Computed values

| Formula | Space group | Case | Theory | Remark | Result | measured |
|---|---|---|---|---|---|---|
| CuZnAuSiTe₄ | I4̄, No. 82 | - | strained cells' stresses (r2SCAN+rVV10) | - | longitudinal modulus M passed to AMSET 93 GPa | - |
| Ru₂O₃F | Amm2, No. 38 | - | SCAN | - | net spin moment 0.06 μB per atom | - |
| PF₃ | Pnma, No. 62 | - | PBE0 | - | theoretical minimum direct band gap 8.09 eV; crystallographic density Dx 1.45 g/cm3; decomposition energy (negative if stable) -1 meV per atom | - |
| wurtzite ZnS | P63mc | gap: G0W0, wavelength: 193, thickness: 500 | r2SCAN with independent particles and G0W0's gap, at long wavelengths | - | static refractive index in the independent-particle approximation 2.24; static birefringence Δn (IPA) 0.014 | ZnS (cubic, F-43m): refractive index = 2.4 (at 632 nm, 298 K); ZnS (wurtzite, P63mc): size of the birefringence = 0.004 (single crystal, at 1400 nm) |
| Ta₃V₃C | Fd3̄m, No. 227 | - | first-order quasi-harmonic phonons in HSE06 (with r2SCAN's k-mesh correction) | - | vibrationally corrected HSE06 volume V at T = 300 K 14.25 Å3/atom; absolute ratio of negative- to positive-Grüneisen mode contributions to thermal expansion at 300 K (HSE06) 0.00 % | - |
| SrCa₃Sb₄S₈F₄ | P1, No. 1 | - | r2SCAN+rVV10 | - | crystallographic density Dx 4.03 g/cm3; decomposition energy (negative if stable) 1 meV per atom; cohesive energy (E_coh) 4.36 eV per atom | - |
| ZnMn₂WN₄ | P4̄2m, No. 111 | temperature: 300 | hybrid DFT (HSE06) | without scattering by spins | highest principal lattice thermal conductivity at 300 K from the Peierls–Boltzmann equation with the HSE06 hybrid functional 33.36 W m⁻¹ K⁻¹; isotropic average of κl at 300 K in the absence of isotopic disorder (HSE06 Boltzmann transport calculation) 34.70 W m⁻¹ K⁻¹; a-axis lattice thermal conductivity at 300 K (BTE, HSE06) 33.36 W m⁻¹ K⁻¹; lattice thermal conductivity κb at 300 K from HSE06 BTE calculations 33.36 W m⁻¹ K⁻¹; κL,c (300 K, BTE, HSE06) 32.40 W m⁻¹ K⁻¹ | - |
| AgBSe₂ | I4̄2d, No. 122 | - | DFT (r2SCAN) | - | net spin moment 0.00 μB per atom | - |
| In₄S₃ | C2/m, No. 12 | temperature: 900, bands: hse06, carriers: holes, doping: 19 | perturbation theory (r2SCAN) | - | ε∞ (AMSET input) 6.3 | - |
| CuGe₂AsTe | P2₁/c, No. 14 | - | r2SCAN+rVV10 | - | width of the photon-energy interval showing hyperbolic behaviour 0.93 eV; metric chroma (C*) 4; lightness index L* 66; colour coordinate a* -3; yellowness (b*) -2; minimum plasma energy over polarizations 0.23 eV | - |
| (0 0 1)-oriented CoNiPtSi₆ surface | Imm2, No. 44 | no spin | DFT (r2SCAN) | - | E_surf 1.26 J/m^2 | - |
| Zr₅O₂N | C2/c, No. 15 | - | r2SCAN with the coupling to phonons | - | linear specific heat coefficient at the r2SCAN level 11.78 mJ/(mol K²) | - |
| CaMnAlF7 | P2/m | (101) surface | r2SCAN+U | - | E_surf 0.58 J/m^2 | - |
| Al₃Se₄ | R3̄m, No. 166 | - | r2SCAN+rVV10 | - | 633 nm reflectivity contrast between light polarizations 3 points | - |
| Nb4MoSiP2 | I4/mcm | spin-orbit: if heavy | r2SCAN with the coupling to phonons | - | r2SCAN electronic specific heat coefficient γ, including any spin-orbit correction 11.27 mJ/(mol K²) | - |
| Sr₂CdO₃ | P3̄m1, No. 164 | carriers: electrons, per-atom: 0.05 | DFT (r2SCAN) | - | r2SCAN-calculated critical temperature for superconductivity at an electron doping level of 0.05 per atom 1.9 K; r2SCAN superconducting transition temperature from anisotropic theory with 0.05 added electrons per atom 1.9 K; e-ph coupling parameter for 0.05 excess electrons per atom using the r²SCAN functional 0.45; logarithmic average phonon frequency ω_log at a doping of 0.05 electrons per atom in r2SCAN 23.9 meV | - |
| TaIrPtAu | I4̄m2, No. 119 | - | DFT (r2SCAN) | - | crystallographic density Dx 20.13 g/cm3; cohesive energy (E_coh) 6.52 eV per atom; electronic density of states at the Fermi level N(EF) 0.328 per eV per atom | - |
| LuCuO2 | R-3m | - | DFT (r2SCAN) | - | ΔEf -2.57 eV per atom | - |
| CdSn₂GeSe₄ | R3m, No. 160 | - | DFT (r2SCAN) | - | net spin moment 0.00 μB per atom | - |
| YSbO4 | C2/c | - | DFT (r2SCAN) | - | net spin moment 0.00 μB per atom | - |
| Hf(CN₂)₂ | Pbcn, No. 60 | - | DFT (r2SCAN) | - | average volume per atom 16.1 Å3/atom | - |
| chalcopyrite MgSnAs₂ | - | temperature: 300 | r2SCAN+rVV10 | - | κL,c(300 K) from DFT (r2SCAN) + phonon BTE 13.36 W m⁻¹ K⁻¹ | - |
| MgGa₂GeN₄ | I4̄, No. 82 | - | DFT (r2SCAN) | - | average volume per atom 11.5 Å3/atom | - |
| SnO₂ | Fd3̄m, No. 227 | - | hybrid DFT (HSE06) | - | theoretical minimum direct band gap 3.57 eV; theoretical SOC-corrected band gap 3.58 eV | SnO2 (P42/mnm): band gap = 3.6 eV (300 K, optical), band gap = 3.64 eV |